Calculated properties

Experimentally, unstrained FeBr3 (R-3) has an ordered moment of 4.9 μB (single crystal, for Fe, 4.8 K, single-crystal neutron diffraction). With r2SCAN+rVV10, we obtain for FeBr3 [R-3] (-2.4% biaxial strain in the (0001) plane) a maximum site-projected spin moment of 3.883 μ_B.
With GGA-PBEsol, we obtain for Sr2TiMnO6 [P4/mmm] (remark: not the ground state) a maximum site-projected spin moment of 2.570 μ_B.